1. olivine Cd2GeO4: r²SCAN volume 13.8 A^3/atom [experiment: volume 13.54 Å³/atom (diffraction)]
2. KPdAlF6 [P312, No. 149]: r²SCAN volume 15.4 A^3/atom